Formula; Symmetry; System; Method; Remark; Result; lab value
monoclinic Zr2VS4Te2; Cm; -; HSE06+D3(BJ); -; magnetic moment per atom 0.2 μ_B/atom; -
trigonal ordered Al4.5In1.5N; P-3m1; -; PBEsol; -; N(E) within ~0.4 eV of EF 0.349 states/eV per atom; -
trigonal NaLiVF6; P312; -; LDA; -; magnetic moment per atom 0.1 μ_B/atom; -
triclinic Mg4SiGe3P2As6; P1; -; HSE06; -; computed direct band gap 1.917 eV; -
BaCaP; P4/nmm; -; mBEEF; -; N(E) within ~0.2 eV of EF 0.991 states/eV per atom; -
tetragonal Pb4Zr3O10; I4/mmm; -; SCAN+rVV10; doubtful: it includes the strain energy of another functional's geometry; E_f -2.5 eV/atom; -
hexagonal Hg3S2Se; P6_3mc; +2% biaxial strain parallel to (0001); Stillinger-Weber (force field); -; cell volume per atom 27 Å3/atom; -
MnRh2Cd4; P4/mmm; -; r2SCAN; -; "N(E) within ~0.4 eV of EF 0.460 states/eV per atom; polycrystalline shear modulus in the Voigt-Reuss-Hill approximation 29.17 GPa; E_Hill 79.99 GPa; elastic constant C11 155.8 GPa; elastic constant C12 53.75 GPa; elastic constant C13 98.21 GPa"; -
tetragonal Sr2Pt3LiBi4; P-4m2; -; mBEEF; doubtful: it includes the strain energy of another functional's geometry; E_f -0.7 eV/atom; -
cubic LiFe3C; Pm-3m; -; PBEsol; -; E_f 0.1 eV/atom; -
triclinic Ta10Nb3; P-1; at a pressure of 12 GPa; BEEF-vdW; -; N(E) within ~0.4 eV of EF 1.276 states/eV per atom; -
tetragonal Ti3Cu4; I4/mmm; -0.8% [001] uniaxial strain; EAM (force field); -; cell volume per atom 14 Å3/atom; unstrained Ti3Cu4 (I4/mmm): volume 13.86 Å³/atom (diffraction)